formula	symmetry	system	functional	remark	result	measured
Nb₂MoSe₂Te₄	P3m1	Sb_Te defect (site 3 of 4), sublattice concentration 1/16	HSE06	doubtful: the cells may differ in a second way, such as a distortion that only some of them made, so their differences needn't come from the stated change	N(E) within ~0.4 eV of EF 0.447 states/eV per atom	-
Hf3Cu2Zn3	P-62m	neutral Cu-on-Zn antisite, 24-atom cell	rev-vdW-DF2	-	N(E) within ~0.4 eV of EF 0.778 states/eV per atom	-
SnPt2STe5	Cm	-	MS1	-	N(E) within ~0.4 eV of EF 0.290 states/eV per atom	-
A15 Ti₃Pt	-	Cd_Ti defect, 16.7% Cd doping	TASK	-	N(E) within ~0.4 eV of EF 0.928 states/eV per atom	-
neodymium cobalt silicide NdCoSi₃	I4mm	Gd_Nd defect, sublattice concentration 1/5	PBEsol	-	N(E) within ~0.4 eV of EF 1.152 states/eV per atom; spin polarization near EF 70.00 %; total spin moment ms of the cell 19.87 μB; maximum local spin moment 6.898 μB	-
V3Mo3B4	C2	Nb substituting for V (6-fold site), 1 in 9	rMS-RPBEl	-	N(E) within ~0.4 eV of EF 0.426 states/eV per atom	-
Ni-Au-Cu-Sn compound NiAu₄Cu₃Sn₄	Pmmm	-	HISS	-	N(E) within ~0.4 eV of EF 0.265 states/eV per atom	-
Y-Rh compound YRh₇	Fm3̄m	-	HSE06	-	N(E) within ~0.4 eV of EF 0.623 states/eV per atom	-
β-MnO2	P42/mnm	-	PBEsol	-	N(E) within ~0.4 eV of EF 0.273 states/eV per atom; maximum local spin moment 2.136 μB	ordered moment = 2.34 μB (for Mn)
Pt₃S₂Se₂Te₂	C2/m	Se_Te⁰ defect, 27-atom host supercell	r2SCAN+rVV10	-	N(E) within ~0.4 eV of EF 0.208 states/eV per atom	-
calcium tantalum iridium silicide Ca₂TaIr₄Si₃	P4̄m2	V_Si⁰ defect (4-fold site), 30-atom host supercell	PBEsol	-	N(E) within ~0.4 eV of EF 0.446 states/eV per atom	-
1T-tantalum disulfide	P3̄m1	-	SCAN+rVV10	-	N(E) within ~0.4 eV of EF 0.443 states/eV per atom	-
AlB2	P6/mmm	-	PBEsol+SOC	-	N(E) within ~0.4 eV of EF 0.110 states/eV per atom	-
TiIrPt2	P4/mmm	neutral Ir vacancy, 32-atom cell	r2SCAN-L	-	N(E) within ~0.4 eV of EF 0.507 states/eV per atom	-
Ti-Ga-Al compound TiGaAl	I4₁/amd	Ti_Al⁰ defect, 24-atom host supercell	LDA	-	N(E) within ~0.4 eV of EF 0.568 states/eV per atom	-
SrAuZn3	I4mm	-	LDA	-	N(E) within ~0.4 eV of EF 0.493 states/eV per atom	-
La-Ni-In compound LaNi₄In₆	I4̄2m	-	HSE06	-	N(E) within ~0.4 eV of EF 0.341 states/eV per atom	-
Nb5Si3	P63/mcm	As substituting for Nb (8-fold site), 1 in 20	HISS	-	N(E) within ~0.4 eV of EF 0.475 states/eV per atom	-
strontium palladium bismuth antimonide Sr₄Pd₈BiSb₃	Fmm2	-	r2SCAN+SOC	-	N(E) within ~0.4 eV of EF 0.419 states/eV per atom	-
Si₄CGe₃	P4̄m2	V_Si⁰ defect (next to 4 Ge), 64-atom host supercell	optPBE-vdW	-	N(E) within ~0.4 eV of EF 0.107 states/eV per atom	-
silver gold gallium antimonide Ag₇AuGa₂Sb	Cm	-	PBEsol	-	N(E) within ~0.4 eV of EF 0.306 states/eV per atom	-
NbMo₃Se₄Te₄	P3m1	In_Mo defect (next to 6 Se), sublattice concentration 1/9	MS0	-	N(E) within ~0.4 eV of EF 0.497 states/eV per atom	-
La-Zn-Sn compound La₂Zn₅Sn	P2₁/m	Y_La defect (15-fold site), sublattice concentration 1/8	optPBE-vdW	-	N(E) within ~0.4 eV of EF 0.481 states/eV per atom	-
Nb2WSi6	C222	Al substituting for Si (next to 2 Nb, 9 Si and 3 W), 2.08% Al	r²SCAN	-	N(E) within ~0.4 eV of EF 0.293 states/eV per atom	-